RS-DDH+SOC predicts that LaBiSc2O6 [Imm2] has a calculated E_gap of 3.91 eV.
r2SCAN gives KTaO₃ [Amm2] a mean clamped-ion dielectric constant of 4.911 and a n_avg (long-wavelength limit, mean over directions) of 2.216. Experimentally, KTaO3 (Pm-3m) has an electronic permittivity of 4.3 (single crystal, infrared reflectivity). Experimentally, KTaO3 (phase not stated) has a refractive index of 2.24 (2 to 77 K).
r2SCAN+rVV10 predicts that Sr2Cu2NiO2Se2 [I4/mmm] has a net spin moment of 0.12 μB/atom.
optB88-vdW predicts that Pd₃TeS₄Se [R3] has an atomic volume of 19.8 Å^3/atom.
PBEsol predicts that LaAuZnGa₂ [I-4m2] (same cell size and shape as LaCuZnGa₂) has a DOS near E_F (about ±0.2 eV) of 0.342 states/eV per atom, a free-carrier plasma energy averaged over all directions of 5.593 eV, a Drude ħω_p (ab-plane component) of 5.351 eV, a c-axis Drude plasma frequency of 6.049 eV, an orientation-averaged ρλ product of 13.22 10⁻¹⁶ Ω m² and a ρλ perpendicular to the c-axis of 14.61 10⁻¹⁶ Ω m².
N12 gives Pt₇Ag [Fm-3m] a calculated E_gap of 0.00 eV.
WC gives HfCuSn [P63mc] a DOS near E_F (about ±0.2 eV) of 0.390 states/eV per atom.
G0W0+BSE predicts that Mg₂GeO₄ [Fd-3m] has a RI at 589 nm (incl. excitons) of 1.761. Experimentally, it has a refractive index of 1.768 (spinel, at 589 nm).
PBEsol gives ordered Sn₀.₅Ge₀.₅Te₂ [P-42c] an atomic volume of 34.1 Å^3/atom.
r2SCAN predicts that MgCd₂S₃ [Immm] has a calculated E_gap of 1.19 eV.
SevenNet-0 (machine-learned potential) gives Bi₄O₄TeS [Cmmm] a formation energy from the elements of -0.96 eV/atom.
v2-sregTM gives A15 Nb₃Sn (uniaxially strained by -2% along [111]) a DOS near E_F (about ±0.2 eV) of 1.346 states/eV per atom.
PBEsol gives Ag₂InGaSe₄ [I-4] a lowest zone-centre optic mode frequency (negative when imaginary) of 25.22 cm⁻¹.
PBEsol gives Au₂In₂Sb [P-3m1] (uniaxially strained by -3% along [11-20]) a lowest zone-centre optic mode frequency (negative when imaginary) of 50.40 cm⁻¹.
PET-MAD-S 1.6 (machine-learned potential) gives K₃AlP₂ [Ibam] (biaxially strained by +2.4% in the (001) plane) an atomic volume of 30.0 Å^3/atom. In experiments on unstrained K3AlP2 (P-1), the volume is 29.67 Å³/atom (diffraction).
r2SCAN+D3(BJ)-ATM gives Rb2Li2MgZnSe4 [C222] a calculated E_g^dir of 2.965 eV.
PBEsol predicts that Ti₃CoPt₂Ge₃ [R32] has a polycrystalline longitudinal sound velocity of 5.336 km s⁻¹, an aggregate shear-wave velocity V_S of 2.808 km s⁻¹ and a Debye temperature (elastic) of 384.0 K.
SOGGA11 gives Sc2ZnO4 [R3m] an incompressibility of 134 GPa.
HSE06 predicts that ScPdAg [I4mm] (same cell size and shape as ScAuAg) has a DOS near E_F (about ±0.2 eV) of 0.501 states/eV per atom and a mean carrier speed at the Fermi energy of 5.253 10⁵ m/s.
LDA gives Ga₂AlBN₄ [P3m1] a m_h* (harmonic average over directions) of 0.643 m_0.
AM05 gives Ir₃SnPb₂ [R32] a DOS near E_F (about ±0.4 eV) of 0.537 states/eV per atom and an IrSn–IrPb mixing energy (P63/mmc endmembers as reference) of 2.792 meV per atom.
PBEsol+SOC gives MnZn₆CoN₂ [I4/mmm] (remark: doubtful) a net spin moment of 0.12 μB/atom.
SevenNet-0 (machine-learned potential) gives cubic antiperovskite Ca₃GeO [Pm-3m] a lowest zone-centre optic mode frequency (negative when imaginary) of 86.70 cm⁻¹.
MGGAC predicts that MnPtCu2 [I4/mmm] (+4.5% uniaxial strain along [110]) has a net spin moment of 1.11 μB/atom.